Simulation summary

Within LDA, MnTiO3 in Imma (remark: not the ground state) is found to have a volume of 10.0 Å³/atom. In the lab, MnTiO3 (R-3) shows a volume of 10.89 Å³/atom (diffraction).

trigonal magnesium silicon diphosphide (MgSiP2) in P3m1 (lattice fixed to that of MgSiAs2) was studied in PBEsol, where its lowest optical phonon at the zone centre (negative if imaginary) equals 89.77 cm⁻¹.

orthorhombic Mg-W compound MgW in Cmmm (+1.5% (001) biaxial strain, out-of-plane dimension fixed) was studied in PET-OMAD-S (machine-learned potential) (remark: without LO-TO splitting), where its highest zone-center phonon frequency equals 277 cm-1.

orthorhombic hafnium vanadium silicide HfV2Si6 in C222 was studied in r2SCAN, where its volume equals 13.7 Å³/atom.

RbPbI2Br in P4/mmm was studied in PBE, where its hole mass (harmonic mean over directions) equals 0.090 m_e.

Within LDA, rhombohedral Sc2SeTe2 in R-3m (remark: without LO-TO splitting) is found to have a highest zone-center phonon frequency of 250 cm-1.

Within PBE, zinc-blende muriate of potash is found to have a volume of 44.2 Å³/atom. Measurements on KCl (Fm-3m) find a volume of 30.94 Å³/atom (diffraction).

B2 IrGa was studied in BLYP, where its volume equals 15.2 Å³/atom. As measured, it has a volume of 13.55 Å³/atom (diffraction).

Within PBE, hexagonal Au-Cu-Sn compound Au3Cu3Sn2 in P-6m2 (+2% (0001) biaxial strain, out-of-plane dimension fixed) is found to have a density of states within about 0.2 eV of the Fermi level of 0.294 states/eV per atom, an energy relative to the unstrained cell of 6.919 meV/atom and a mean in-plane stress, positive in tension of 3.186 GPa.

tetragonal sodium gadolinium oxide NaGdO2 in I4_1/amd (+3% (001) biaxial strain, out-of-plane dimension fixed) was studied in r2SCAN, where its largest spin moment on one atom equals 6.871 μB.

TiS2 in P42/nmc (at 8 GPa) was studied in PBEsol, where its calculated band gap equals 0.00 eV. When TiS2 (P-3m1) at ambient pressure is measured, the band gap is 0.2 eV (approximate, degenerate semiconductor).

CsCl-type TiZn was studied in PBE, where its bulk modulus equals 109 GPa.

Within PBEsol, monoclinic Al3B5N8 in Cm ([100] axis strained uniaxially by -2%) is found to have a hole mass (harmonic mean over directions) of 0.751 m_e, an energy relative to the unstrained cell of 4.948 meV/atom and a uniaxial stress, positive in tension of -10.46 GPa.

Within PBEsol, Hf2ZrTiO8 in Pm (-1.5% biaxial strain in the (001) plane) is found to have an energy relative to the unstrained cell of 3.695 meV/atom and a mean in-plane stress, positive in tension of -3.362 GPa.

cubic gallium yttrium nitride GaY3N4 in P-43m was studied in r2SCAN, where its hole mass (harmonic mean over directions) equals 1.482 m_e.

hexagonal lutetium gallium oxide LuGaO3 in P6_3/mmc ([1-100] axis strained uniaxially by -2.4%) was studied in PBEsol (remark: doubtful), where its calculated smallest direct gap equals 2.945 eV.